hexagonal Ti2RhPtGa2 (space group P-6m2), +2.4% biaxial strain in the (0001) plane | BLYP | volume per atom: 16.3 Å^3/atom
hexagonal MoN2 (space group P63/mmc), at 5 GPa | DFT-r2SCAN | volume per atom: 9.3 Å^3/atom
monoclinic CaRu2S4O2 (space group C2) | DFT (LDA) | volume per atom: 15.8 Å^3/atom
hexagonal HfTiCSb (space group P63mc) | DFT-HSE06 | volume per atom: 16.0 Å^3/atom
tetragonal Ir2PdIn3 (space group P4/mmm) | PET-OMAD-S (machine-learned potential) | volume per atom: 16.8 Å^3/atom
trigonal Pb4Bi (space group P-3m1) | DFT-PBEsol | volume per atom: 30.2 Å^3/atom
rhombohedral NaAgF6 (space group R-3) | DFT-r2SCAN | volume per atom: 13.9 Å^3/atom
trigonal SrCr2Sb2 (space group P-3m1) | DFT (LDA) | volume per atom: 25.5 Å^3/atom
rhombohedral NaIrS2 (space group R-3m) | DFT-HSE06 | volume per atom: 17.7 Å^3/atom
anorpiment (As2S3) (space group P-1) | PET-OMat-S+D3(BJ) (machine-learned potential) | volume per atom: 23.6 Å^3/atom [observed: volume = 24.42 Å³/atom (diffraction)]
tetragonal BaPdGe3 (space group I4mm) | optB88-vdW | volume per atom: 22.7 Å^3/atom
Pt4AgTiCu4 (space group Pmmm) | PET-OMat-S (machine-learned potential) | volume per atom: 14.3 Å^3/atom
monoclinic ordered Ge0.25Si0.75O2 (space group C2/m) | DFT-PBEsol | volume per atom: 8.2 Å^3/atom
tetragonal BaMg2Ge2 (space group I4/mmm) | DFT-HSE06 | volume per atom: 24.7 Å^3/atom [observed: volume = 24.71 Å³/atom (diffraction)]
orthorhombic Ge2N2O (space group Cmc21), +1% uniaxial strain along [010] | DFT-PBEsol | volume per atom: 14.0 Å^3/atom [observed: unstrained Ge2N2O (Cmc21): volume = 13.68 Å³/atom (diffraction)]
cubic AgPdAl2 (space group Fm-3m) | r²SCAN-L | volume per atom: 15.1 Å^3/atom